Calculated properties

Zn2SnS4 (I-4), on the lattice of Zn2SnSe4; LDA; theoretical smallest direct gap 1.177 eV
Ca3Cu2Zn2P4 (P-3m1); HISS; theoretical smallest direct gap 1.443 eV
ordered Si0.5Sn0.5 (No. 186), -2% equibiaxial strain in (0001); HSE; theoretical smallest direct gap 1.284 eV; energy relative to the unstrained cell 10.88 meV/atom; mean in-plane stress, positive in tension -3.313 GPa
MgTe (No. 160); LDA; theoretical smallest direct gap 2.410 eV [expt.: MgTe (F-43m): band gap = 3.5 eV (quoted in the Experimental column of Table 1)]
Ca2BiSbO6 (C2/m); GGA-PBEsol; theoretical smallest direct gap 2.775 eV
GeSc2Te4 (R-3m), +1% biaxial strain in the (0001) plane; HSE; theoretical smallest direct gap 1.522 eV
MgSc2GeO6 (P-3m1); M05-2X; theoretical smallest direct gap 3.950 eV
Zn2SiO4 (No. 121); PBE0; theoretical smallest direct gap 5.863 eV [expt.: Zn2SiO4 (willemite, R-3): band gap = 5.4 eV]
SrZrF6 (No. 67), in the unit cell of BaZrF6; DD-RSH-CAM; theoretical smallest direct gap 12.55 eV
TlSiS3 (P-31m), +1.5% biaxial strain in the (0001) plane, other dimensions held; HISS; theoretical smallest direct gap 1.745 eV
CsLiCdSe2 (No. 119), in the unit cell of CsLiCdS2; DSH; theoretical smallest direct gap 3.473 eV
Ca2ZnNAs (No. 11); DD-RSH-CAM; theoretical smallest direct gap 1.827 eV